First-principles data

Task: estimate the PBE+D3 result for LiCaGaAs2 in P3m1.
Answer: cell volume per atom 21 Å^3/atom

Q: What does PET-OMAD-S (machine-learned potential) give for InAlPSb in Pmm2?
A: The K0 is 58 GPa.

Q: What does DFT-PBEsol give for beta-GeTe?
A: The lattice parameter a is 5.892 angstrom, the density is 6.502 g cm⁻³ and the mean distance to the closest neighbouring atom is 2.946 angstrom.
When it is measured, a = 6.01 Å (β, rock-salt, high-temperature phase, stable above 630-700 K) and the density is 6.14 g/cm³ (halite).

Q: What does hybrid DFT (HSE06) give for CsAg3S2 in C2/m, monoclinic?
A: The calculated bandgap energy is 1.4 eV.

Q: What does MACE-MPA-0 (machine-learned potential) give for wurtzite InAs?
A: The elastic stiffness c44 is 19.78 GPa, the Poisson's ratio (Hill) is 0.315, the Vickers hardness predicted by an empirical model is 3.359 GPa, the speed of sound (longitudinal, polycrystalline) is 3.942 km s⁻¹, the vt (polycrystal) is 2.049 km s⁻¹ and the Debye temperature ΘD from the average sound velocity is 220.4 K.
Experimentally, InAs (F-43m) has a Poisson's ratio of 0.282 (isotropic average of measured elastic constants), a longitudinal speed of sound of 4.35 km/s and a transverse speed of sound of 2.35 km/s. Experimentally, InAs (sphalerite, F-43m) has a Vickers hardness of 3.3 GPa. Experimentally, InAs (zinc blende, F-43m) has a Debye temperature of 247 K.

Q: What does DFT-PBE give for Zr2CrB2 in P4/mbm, tetragonal (+2% equibiaxial strain in (001)) (remark: not the ground state)?
A: The magnetic moment per atom is 0.2 μB/atom.

Q: What does PBE+D3 give for Na2Ba6BiSbO12 in R-3, rhombohedral?
A: The calculated bandgap energy is 1.8 eV.

Q: What does DFT-PBEsol give for orthorhombic MgSiN2 in Pna21 (+2% biaxial strain in the (010) plane) (remark: without LO-TO splitting)?
A: The highest Γ-point phonon frequency is 922 cm^-1.
In the lab, unstrained MgSiN2 (wurtzite-derived orthorhombic, Pna21) shows a highest zone-centre phonon of 1026 cm⁻¹ (powder, Raman).